Simulation summary

- Sn3O4 in P21/c, Co substituting for Sn (6-fold site), 1 in 12: r2SCAN+rVV10 (remark: doubtful: the moment doesn't fit the electron count, so bands are partly filled on this k-mesh) net spin magnetisation per cell 4.034 Bohr magnetons, largest atomic spin magnetic moment 3.046 Bohr magnetons
- ordered LuSe0.75S0.25 in Pm-3m, neutral lutetium-site vacancy (next to 6 Se), 32-atom host supercell: BEEF-vdW DOS near EF (about ±0.4 eV) 0.433 states/eV per atom
- wurtzite cadmium(II) telluride in P6_3mc: DFT-HSE06 calculated energy band gap 1.56 eV; vs measured: CdTe (wurtzite, P63mc): band gap = 1.53 eV (nanostructure, micro-photoluminescence)
- PtIBrCl in C2: PET-OMat-S+D3(BJ) (machine-learned potential) polycrystalline shear wave velocity 1.260 km s⁻¹, Debye temperature from elastic constants 137.6 K
- AgNi2Co2Nb in Imm2: DFT-PBEsol bulk modulus K 222 GPa
- AlPd2Sc4 in R-3m, neutral native aluminum interstitial, 28-atom host supercell, chemical potentials taken from the elemental phases: DFT-r2SCAN E_f -1.05 eV
- MoSTe in Pmmn, two-dimensional (2D) nanosheet, layer count 1: DFT (LDA) ionization potential 5.37 eV
- TiFeCoGa in F-43m, (110) surface, 8.1 Å film: DFT-PBEsol work function φ 4.61 eV
- SnMn4O8 in C2/m, neutral manganese-site vacancy (4-fold site), 26-atom host supercell: N12-SX (remark: not the ground state) calculated maximum gap around the Fermi energy 1.597 eV, calculated E_LUMO − E_HOMO 0.301 eV, net spin magnetisation per cell 25 Bohr magnetons, largest atomic spin magnetic moment 3.934 Bohr magnetons
- Hf3VC4 in Pm-3m, Zr substituting for Hf, 1 in 12: DFT (LDA) DOS near EF (about ±0.4 eV) 0.373 states/eV per atom
- Pd6PtCr in P4/mmm, gold-for-platinum substitution, substituted fraction x = 1/4: mBEEF (remark: doubtful: it includes the strain energy of another functional's geometry) ΔE_sub -0.17 eV
- BaBi3 in Pm-3m, (311) surface, 6.1 Å film: r2SCAN+SOC (remark: doubtful: it includes the strain energy of another functional's geometry) surface energy σ 0.37 J/m^2
- NiPt3O8 in R-3m: vdW-DF2 (remark: doubtful) electron band mass 2.34 m0
- Heusler GaCo2Fe (110), film 8.0 angstroms in thickness: MACE-MPA-0 (machine-learned potential) surface energy σ 2.03 J/m^2
- InAg5Au4 in C2/m: HSE12 (remark: doubtful) DOS near EF (about ±0.2 eV) 0.197 states/eV per atom
- Au5Ba2Sb3 in P-4m2: DFT-HSE06 calculated energy band gap 0.00 eV
- La2AgCu3Al4 in P-4m2, neutral La-on-Cu antisite (4-fold site), 30-atom cell: DFT-HSE06 DOS near EF (about ±0.4 eV) 0.413 states/eV per atom
- Ag2Pd5Mo in I4/mmm: DFT-r2SCAN mean atomic volume 15.5 Å³ per atom
- V2W5, (001) film, about 14 Å thick ({310} on the underlying cubic axes): WC work function φ 3.44 eV
- Ge5Si2C in Cm, neutral lithium at an interstitial site, 32-atom host supercell, chemical potentials taken from the elemental phases: DFT-HSE06 (remark: doubtful: it includes the strain energy of another functional's geometry) E_f 0.22 eV
- MgAl2O4 in Cmcm, B substituting for Al, 1 in 12: MVS calculated maximum gap around the Fermi energy 5.919 eV, calculated E_LUMO − E_HOMO 5.919 eV
- VNiGa in P63/mmc, (10-10) surface, 10.7 Å film: HSE03 work function φ 5.13 eV
- NbTaC in P3m1, neutral carbon-site vacancy, 27-atom host supercell, chemical potentials taken from the elemental phases: PET-OMat-S (machine-learned potential) E_f 2.72 eV
- Tl2PdBr4 in P4/mmm, neutral Tl vacancy, 28-atom cell: DFT (LDA) calculated maximum gap around the Fermi energy 0.662 eV, calculated E_LUMO − E_HOMO 0.000 eV
- AlInPt2Mg4 (11-20) in P-6m2, film 4.5 angstroms in thickness: DFT-r2SCAN ⟨dNN⟩ 2.656 Å, slab thickness d between the centres of the outermost atoms 3.300 Å, minimum distance between any two atoms 2.405 Å
- NiTi3 (001) in Cmcm, film 8.2 angstroms in thickness: vdW-DF2 calculated energy band gap 0.00 eV
- Al2Co in P4/mmm, neutral native aluminum interstitial, 24-atom host supercell: DFT-r2SCAN DOS near EF (about ±0.4 eV) 0.457 states/eV per atom
- Zn4CdMgO6, (100) surface slab, t_film ≈ 13 Å, surface ∥ parent {001}_tet, Ni replacing the outermost Zn: DFT-PBEsol ⟨dNN⟩ 2.103 Å, vertical height h between the lowest and highest atoms 11.04 Å, distance from a substituent to the closest unsubstituted atom of the slab 2.076 Å
- Rb5H3Cl2 (100) in C2/m, film 12.5 angstroms in thickness: HSE03 ionization potential 4.02 eV
- InMgCa (100) in P4/nmm, film 8.9 angstroms in thickness: DFT-PBEsol DOS near EF (about ±0.2 eV) 0.572 states/eV per atom
- Ti3GeN2 in P63/mmc, As substituting for N, 1 in 16: DFT-HSE06 ΔE_sub 5.22 eV
- MgCdHgTe3 in Cm, (010) surface, 9.2 Å film: DFT (LDA) (remark: doubtful: it includes the strain energy of another functional's geometry) surface energy σ 0.38 J/m^2